TiTaGe (space group P4/nmm) by DFT (PBEsol) (remark: without LO-TO splitting) => top zone-centre optical mode 389 cm^-1
CaSnF6 (space group Fm-3m) by r2SCAN meta-GGA (remark: without LO-TO splitting) => top zone-centre optical mode 630 cm^-1
orthorhombic O2 Pb1 (space group Pnnm), at 4.5 GPa by DFT-LDA (remark: without LO-TO splitting) => top zone-centre optical mode 662 cm^-1; vs experimental value: O2 Pb1 (P42/mnm) at ambient pressure: highest zone-centre phonon = 653 cm⁻¹ (Raman)
rhombohedral Ca1 Ni1 Si2 (space group R3m) by DFT (PBEsol) (remark: without LO-TO splitting) => top zone-centre optical mode 380 cm^-1
CoSb3 (space group Im-3), at 1 GPa by DFT (PBEsol) (remark: without LO-TO splitting) => top zone-centre optical mode 281 cm^-1; vs experimental value: CoSb3 (skutterudite, Im-3) at ambient pressure: highest zone-centre phonon = 275 cm⁻¹ (infrared-active Fu mode, far-infrared reflection)
orthorhombic In1 Ti2 (space group Cmcm) by HSE06 hybrid DFT (remark: without LO-TO splitting) => top zone-centre optical mode 290 cm^-1
rhombohedral Br6 Li2 Sn1 (space group R$\bar{3}$), at 4 GPa by HSE06+D3 (remark: without LO-TO splitting) => top zone-centre optical mode 318 cm^-1
cubic Al2 O1 Sc6 (space group Fm$\bar{3}$m) by MACE-MPA-0 (machine-learned potential) (remark: without LO-TO splitting) => top zone-centre optical mode 399 cm^-1
rhombohedral Ga1 N1 (space group R3m), +1.6% biaxial strain in the (0001) plane, other dimensions held by DFT (PBEsol) (remark: without LO-TO splitting) => top zone-centre optical mode 682 cm^-1; vs experimental value: unstrained Ga1 N1 (F-43m): highest zone-centre phonon = 552 cm⁻¹
trigonal Cu2 Sb2 Th1 (space group P$\bar{3}$m1) by DFT-LDA (remark: without LO-TO splitting) => top zone-centre optical mode 225 cm^-1
α-SeO$_2$ by r²SCAN+D3(BJ) (remark: without LO-TO splitting) => top zone-centre optical mode 943 cm^-1
cubic Cu4 Pd1 Sb1 (space group F$\bar{4}$3m) by DFT (PBEsol) (remark: without LO-TO splitting) => top zone-centre optical mode 335 cm^-1
wurtzite ZnO (space group P6$_3$mc), -1% uniaxial strain along [1-100] by rigid-ion Morse (force field) (remark: without LO-TO splitting) => top zone-centre optical mode 661 cm^-1; vs experimental value: unstrained ZnO (P63mc): highest zone-centre phonon = 551.7 cm⁻¹ (single crystal, 10 K, inelastic neutron scattering)
cubic Fe2 Ni1 Si1 (space group F$\bar{4}$3m) by DFT (PBEsol) (remark: without LO-TO splitting) => top zone-centre optical mode 324 cm^-1
SrAgAs (space group P63/mmc) by r2SCAN meta-GGA (remark: without LO-TO splitting) => top zone-centre optical mode 175 cm^-1
monoclinic Si5 Sn1 (space group P2/m) by DFT (PBEsol) (remark: without LO-TO splitting) => top zone-centre optical mode 489 cm^-1